| Crystal | Symmetry | Case | Functional | Remark | Result | experiment |
|---|---|---|---|---|---|---|
| PbSn2HgSe4 | Imma | Imma order with 62% unlike pairs | HSEsol | doubtful: it includes the strain energy of another functional's geometry | energy difference ΔE with respect to the P2/m ordered configuration -0.131 meV per atom | - |
| InAlTe2 | I-42d | - | r2SCAN | - | computed band gap 1.56 eV | - |
| Ta2O5 | C2/m | - | PBEsol | - | V/N 17.9 Å³/atom | Ta2O5 (Pmmm): volume = 12.73 Å³/atom (diffraction) |
| CuGeP2 | Ama2 | - | r2SCAN | - | DOS within ~0.4 eV of E_F 0.314 states/eV per atom; energy difference ΔE with respect to the I-42d ordered configuration -0.232 meV per atom | - |
| Lu3O | P63/mcm | +1.6% biaxial strain in the (10-10) plane, other dimensions held | HSE06 | - | DOS within ~0.2 eV of E_F 0.637 states/eV per atom; strain energy E_s 5.869 meV per atom; mean biaxial stress (tension positive) 2.582 GPa | - |
| VOF2 | Imm2 | ↑↑↓↓ spin order | MVS | - | largest local spin magnetic moment μ_spin 1.061 μ_B | - |
| Nb2MoO8 | Cmm2 | - | v2-sregTM | - | energy at which optical absorption first reaches 10 per micrometre 2.723 eV; reflectivity at 589 nm 22.70 %; 589 nm refractive index 2.820; extinction coefficient at 589 nm 0.004; 193 nm refractive index 1.490; extinction coefficient at 193 nm 0.979 | - |
| tetragonal InTe | - | (100) biaxial strain, ε = -0.8% | PET-OMat-S (machine-learned potential) | - | V/N 33.5 Å³/atom | unstrained InTe (Fm-3m): volume = 29.22 Å³/atom (diffraction) |